First-principles data

PET-OMat-S (machine-learned potential) predicts that tetragonal CrMn$_8$ (space group I4/mmm) has a bulk modulus of 125 GPa.

HSE06+D3 predicts that In4Ga2Te3Se3 (space group P3m1) (+2.4% biaxial strain in the (0001) plane) has a lattice strain Δd/d$_0$ of the (0001) planes of -1.831 %.

r2SCAN meta-GGA gives monoclinic WSe$_3$O$_{12}$ (space group C2) (+2% uniaxial strain along [001]) a computed band-gap energy of 0.30 eV.

r2SCAN meta-GGA predicts that tetragonal TaW$_6$Cu (space group P4/mmm) has a theoretical density of 17.75 g/cm3, a mean nearest-neighbour distance of 2.733 angstrom, a unit cell dimension a of 4.496 angstrom, a unit-cell edge length c of 6.238 angstrom and an average distance from the Cu site to its 8 nearest neighbors of 2.730 angstrom.

GGA-PBEsol gives orthorhombic TaSb$_2$PO$_{10}$ (space group Fmmm) (at 8 GPa) a mean atomic volume of 10.8 A^3/atom.

PET-OMat-S (machine-learned potential) predicts that trigonal BeCd$_5$Te$_6$ (space group P3m1) (remark: without LO-TO splitting) has a highest optical phonon frequency at Γ of 444 cm^-1.

GGA-PBEsol predicts that tetragonal PuPt$_2$Si$_2$ (space group P4/nmm) (+1.5% biaxial strain in the (001) plane, other dimensions held) (remark: not the ground state) has a mean nearest-neighbour distance of 2.583 angstrom, a d$_{min}$(Pu–first shell) of 3.191 angstrom and a maximum first-shell Pu–neighbour separation r$_{max}$ of 3.284 angstrom.

r2SCAN meta-GGA predicts that tetragonal Sc$_3$Cu$_4$ (space group I4/mmm) (-0.8% biaxial strain in the (001) plane) has a unit cell dimension a of 3.266 angstrom, a unit-cell edge length c of 21.20 angstrom, a theoretical density of 5.712 g/cm3, a mean nearest-neighbour distance of 2.662 angstrom, a d$_{min}$(Sc–first shell) of 2.703 angstrom and a maximum first-shell Sc–neighbour separation r$_{max}$ of 2.749 angstrom.

Experimentally, YAlO3 (Pnma) has a refractive index of 1.95. HSE06+BSE gives orthorhombic YAlO$_3$ (space group Pnma) a BSE refractive index at 589 nm of 2.028.

PET-OMat-S (machine-learned potential) gives Fe3PtSi4 (space group R3) a shear modulus (VRH average) of 88.79 GPa, a Young's modulus (Voigt–Reuss–Hill average) of 230.1 GPa, an elastic stiffness c11 of 311.0 GPa, an elastic stiffness c12 of 124.1 GPa, an elastic stiffness c13 of 112.2 GPa and an elastic stiffness c33 of 376.3 GPa.

WC gives orthorhombic Y$_2$PbSi (space group Amm2) a mean atomic volume of 24.8 A^3/atom.

GGA-PBEsol predicts that tetragonal Cr$_7$Ru (space group I4/mmm) has a computed band-gap energy of 0.00 eV.

SevenNet-0 (machine-learned potential) gives orthorhombic Mn$_7$Ni (space group Pmmm) (+4.5% biaxial strain in the (001) plane) a mean atomic volume of 10.9 A^3/atom.

PET-OMat-S (machine-learned potential) gives tetragonal V$_4$CrFe$_3$ (space group P4/mmm) a bulk modulus of 203 GPa.

r2SCAN meta-GGA gives ScAg2O4 (space group I41/a) (-1% biaxial strain in the (001) plane) a mean atomic volume of 11.4 A^3/atom.

As measured, C40H42 (P-1) at ambient pressure has a volume of 9.01 Å³/atom (100 K, diffraction). PET-OMAD-S+D3(BJ) (machine-learned potential) predicts that triclinic C$_{40}$H$_{42}$ (space group P$\bar{1}$) (at 1 GPa) (remark: doubtful: it relaxed to a cell whose proportions differ from the given one's by over 8%) has a mean atomic volume of 7.8 A^3/atom.

r2SCAN0 predicts that Mg4Zn3CdSe8 (space group C2) (+4.5% uniaxial strain along [001], other dimensions held) has a computed smallest direct gap of 3.559 eV.

r2SCAN+D3(BJ) predicts that triclinic C$_6$H$_5$FN$_2$ (space group P$\bar{1}$) (at 1.5 GPa) has a unit cell dimension a of 5.719 angstrom, a unit-cell parameter b of 6.675 angstrom, a unit-cell edge length c of 7.695 angstrom, a theoretical density of 1.617 g/cm3, a mean nearest-neighbour distance of 1.124 angstrom and a d$_{min}$(N–first shell) of 1.153 angstrom.

PET-OMat-S (machine-learned potential) predicts that Fe3AlGe2 (space group P6/mmm) has a formation enthalpy of -0.18 eV/atom.

GGA-PBEsol predicts that orthorhombic CdH$_2$ (space group Pbcn) has a mean atomic volume of 11.3 A^3/atom.

GFN1-xTB (tight binding) gives SnSi5 (space group R32) (on the lattice of GeSi5) a shear modulus (VRH average) of 38.81 GPa, a Young's modulus (Voigt–Reuss–Hill average) of 102.6 GPa, an elastic stiffness c11 of 153.4 GPa, an elastic stiffness c12 of 70.89 GPa, an elastic stiffness c13 of 58.58 GPa and an elastic stiffness c33 of 179.7 GPa.

r2SCAN+rVV10 predicts that monoclinic SnTiSSe$_3$ (space group Pm) has a DOS near E$_F$ (about ±0.2 eV) of 0.221 states/eV per atom.

MACE-MPA-0 (machine-learned potential) gives monoclinic Ca$_3$La$_6$BC$_2$Pb$_3$ (space group C2/m) a mean atomic volume of 28.0 A^3/atom.

LAK gives rhombohedral Co$_2$AuSn$_4$ (space group R$\bar{3}$m) (at 2.5 GPa) a computed band-gap energy of 0.00 eV.